Computed values

Calculations on Sb2Se2Te in R3m (+2% biaxial strain in the (0001) plane) with PBE+D3(BJ) yield a unit-cell parameter a of 4.189 Å, a lattice constant c of 27.98 Å, a density of 6.199 g/cm^3, a mean nearest-neighbour (NN) spacing of 2.927 Å, a shortest center-to-vertex distance in the Te coordination polyhedron of 2.982 Å and a first-shell Te bond distance (max.) of 2.982 Å. In experiments on unstrained Sb2Se2Te (R3m), a = 4.112, c = 29.495 Å (diffraction).